DFT results

Within HSE06, rhombohedral copper scandium oxide is found to have a density ρ of 4.563 g/cm3, an average nearest-neighbor distance ⟨dNN⟩ of 1.903 Å, an a of 3.223 Å, a length of lattice vector c of 17.05 Å and a ⟨dNN⟩ (Cu site, 2-fold coordination) of 1.832 Å. Experimentally, CuScO2 (R-3m) has a = 3.22, c = 17.1 Å (3-layer polytype, powder).

Within HSE06, tetragonal oxovanadium(V) phosphate (space group P42/mbc) is found to have a conduction-band effective mass of 2.77 m0.

Within GGA-PBEsol, tetragonal MgLiAsO4 (space group I-4) is found to have a Voigt–Reuss–Hill shear modulus of 20.52 GPa, a Young's modulus (Voigt–Reuss–Hill average) of 54.53 GPa, an elastic stiffness coefficient c11 of 76.50 GPa, an elastic stiffness coefficient c12 of 38.48 GPa and an elastic stiffness coefficient c13 of 46.89 GPa.

Within GGA-PBEsol, InAl4P4As (space group I-4) is found to have a volume of 21.8 Å^3/atom.